orthorhombic Pd4Pt2Ge3 (space group Amm2, orthorhombic) by PET-OMat-S (machine-learned potential) → heat of formation -0.50 eV atom⁻¹
monoclinic Al5GaP2As3Sb (space group Cm, monoclinic) by PET-MAD-S 1.6 (machine-learned potential) → heat of formation -0.52 eV atom⁻¹
WC-type NbN (space group P-6m2, hexagonal) by r2SCAN → heat of formation -1.33 eV atom⁻¹ [lab value: NbN (phase not stated): formation enthalpy -59 kcal/mol (298 K)]
monoclinic ordered BeCd2Zn0.5Hg0.5Se4 (space group Cm, monoclinic) by PET-OMAD-S (machine-learned potential) → heat of formation -0.53 eV atom⁻¹
AlGa3O6 (space group R3) by PBE → heat of formation -2.11 eV atom⁻¹
Sr2HfZrO6 (space group I4/m) by SevenNet-l3i5 (machine-learned potential) → heat of formation -3.31 eV atom⁻¹
MgPb7S8 (space group P2/m) by PBEsol → heat of formation -0.65 eV atom⁻¹
Hg5STe4 (space group Imm2) by PBEsol → heat of formation -0.14 eV atom⁻¹
Al4As3Sb (space group Pmm2) by PBE → heat of formation -0.39 eV atom⁻¹
monoclinic CsSbO2 (space group C2/c, monoclinic) by MACE-MPA-0 (machine-learned potential) → heat of formation -1.66 eV atom⁻¹
monoclinic W2MoGe3Si3 (space group Cm, monoclinic) by PBE → heat of formation -0.17 eV atom⁻¹
monoclinic Cd3Te2Se (space group Cm, monoclinic) by SevenNet-l3i5 (machine-learned potential) → heat of formation -0.51 eV atom⁻¹
h-WO3 (space group P6/mmm, hexagonal) by PBE → heat of formation -2.12 eV atom⁻¹ [lab value: WO3 (P21/c): formation enthalpy -842.9 kJ/mol]
monoclinic ordered Ta0.5Nb0.5P2 (space group Cm, monoclinic) by PW91 (remark: doubtful: it includes the strain energy of another functional's geometry) → heat of formation -0.72 eV atom⁻¹
monoclinic ordered W0.25Mo0.75Se0.25Te1.75 (space group Pm, monoclinic), freestanding sheet, 1L nanosheet by rev-vdW-DF2 (remark: doubtful: it includes the strain energy of another functional's geometry) → heat of formation -0.11 eV atom⁻¹
MgReN2 (space group P63/mmc) by PBEsol → heat of formation -0.45 eV atom⁻¹
rhombohedral InAlO3 (space group R3m, rhombohedral) by r2SCAN → heat of formation -2.58 eV atom⁻¹
orthorhombic GeSe2 (space group Fdd2, orthorhombic) by PBE → heat of formation -0.26 eV atom⁻¹ [lab value: GeSe2 (phase not stated): formation enthalpy -90 kJ/mol (298 K)]
trigonal NbTa2O6 (space group P-3m1, trigonal) by r2SCAN → heat of formation -2.56 eV atom⁻¹
monoclinic In3Se2S (space group Cm, monoclinic), freestanding sheet, 1L nanosheet by PBEsol+D3 → heat of formation -0.48 eV atom⁻¹
monoclinic Ga2Al2P3Cl3 (space group C2, monoclinic) by PBEsol → heat of formation -0.58 eV atom⁻¹
collapsed tetragonal CaFe2As2 (space group I4/mmm) by PBEsol → heat of formation -0.60 eV atom⁻¹
rock-salt ZrN by PBE (remark: doubtful: it includes the strain energy of another functional's geometry) → heat of formation -1.74 eV atom⁻¹ [lab value: formation enthalpy -365.3 kJ/mol (fcc metal lattice, 298 K)]
tetragonal LaNi2Ge2 (space group I4/mmm, tetragonal) by r2SCAN (remark: doubtful: it includes the strain energy of another functional's geometry) → heat of formation -0.71 eV atom⁻¹
monoclinic ordered In0.5Ga0.5Se (space group Pm, monoclinic), freestanding sheet, 1L nanosheet by LDA (remark: doubtful: it includes the strain energy of another functional's geometry) → heat of formation -0.47 eV atom⁻¹
Sc3Al2N5 (space group C2/m) by vdW-DF-C09 (remark: doubtful: it includes the strain energy of another functional's geometry) → heat of formation -2.02 eV atom⁻¹
rhombohedral ScAlO3 (space group R3c, rhombohedral) by LDA (remark: doubtful: it includes the strain energy of another functional's geometry) → heat of formation -3.71 eV atom⁻¹
monoclinic ordered Al0.625In0.375N (space group Cm, monoclinic) by PET-OMat-S (machine-learned potential) → heat of formation -0.85 eV atom⁻¹
hexagonal Zr3SiC4 (space group P6_3mc, hexagonal) by PET-OMat-S (machine-learned potential) → heat of formation -0.32 eV atom⁻¹
hexagonal TiO2 (space group P6_222, hexagonal) by SevenNet-l3i5 (machine-learned potential) → heat of formation -3.01 eV atom⁻¹ [lab value: TiO2 (tetragonal): formation enthalpy -945.4 kJ/mol (298 K)]
BaSrHf2O6 (space group P4/mmm) by PBEsol → heat of formation -3.39 eV atom⁻¹
monoclinic BiSb3Se2Te4 (space group Cm, monoclinic) by LDA (remark: doubtful: it includes the strain energy of another functional's geometry) → heat of formation -0.20 eV atom⁻¹